Calculated properties

When orthorhombic Au1 Pd1 Sb4 (Amm2) is calculated with r2SCAN, the heat of formation is -0.10 eV atom⁻¹. When tetragonal F4 Li2 Pd1 (I4/mmm) (double counting: following, kelvin: 600) is calculated with PBEsol+DMFT at 600 K, paramagnetic, the charge gap of the paramagnetic DMFT solution is 3.4 eV, the max. long-lived local moment m_z (DMFT, PM phase) is 1.8 μ_B and the largest instantaneous local magnetic moment along one axis from DMFT is 1.87 μ_B. When orthorhombic Co1 Cu1 Fe1 O4 (Imma) is calculated with r2SCAN+U, the heat of formation is -1.24 eV atom⁻¹. We ran HSE06 on trigonal Ac2 Ca1 F4 Te2 (P-3m1) and found that its V/N is 22.5 Å³/atom. We ran r2SCAN+U on tetragonal F6 K1 Mo1 V1 (P4/nmm) and found that its calculated minimum vertical gap between the valence and conduction bands is 3.00 eV. When monoclinic Cu3 O12 Ra4 Te1 (C2/m) is calculated with r2SCAN, the density is 8.29 g/cm³, the E_hull (compound itself excluded from the hull) is 30 meV atom⁻¹ and the cohesive energy of the solid is 4.40 eV atom⁻¹. When rhombohedral Cd1 La3 Na1 O6 (R-3c) is calculated with r2SCANh, the calculated minimum vertical gap between the valence and conduction bands is 5.08 eV, the density is 6.59 g/cm³ and the E_hull (compound itself excluded from the hull) is 41 meV atom⁻¹. We ran r2SCAN+U on LiTi2Cl6 (C2/m) and found that its density is 2.53 g/cm³ and its E_hull (compound itself excluded from the hull) is -9 meV atom⁻¹. When rhombohedral Cu3 Gd1 S3 (R-3) is calculated with r2SCAN, the density is 5.95 g/cm³, the E_hull (compound itself excluded from the hull) is 2 meV atom⁻¹ and the cohesive energy of the solid is 4.51 eV atom⁻¹. In experiments on Cu3 Gd1 S3 (monoclinic), the density is 5.8 g/cm³ (X-ray). When tetragonal B2 Hf1 Ni2 (I4/mmm) is calculated with r2SCAN, the V/N is 10.1 Å³/atom. When MgAgAs (F-43m) is calculated with PBE, the V/N is 21.2 Å³/atom. In experiments on MgAgAs (F-43m), the volume is 20.25 Å³/atom (diffraction). We ran r2SCAN+D4 on monoclinic Bi1 I4 Li5 (C2/m) and found that its density is 4.62 g/cm³ and its E_hull (compound itself excluded from the hull) is 59 meV atom⁻¹. We ran PBE on Mo5Si2P (I4/mcm) (no spin) and found that its heat of formation is -0.36 eV atom⁻¹. We ran HSE06 on monoclinic Ag1 F8 Sb1 (C2/m) and found that its calculated minimum vertical gap between the valence and conduction bands is 2.92 eV. When trigonal F1 Nb1 O2 (P3_121) is calculated with DD-r2SCANH with spin-orbit coupling, the calculated band gap E_g is 4.94 eV. Experimentally, F1 Nb1 O2 (alloy, Pm-3m) has a band gap of 3.2 eV. When tetragonal K1 N4 Na1 V2 (P4/nmm) is calculated with r2SCAN+rVV10, the V/N is 13.4 Å³/atom.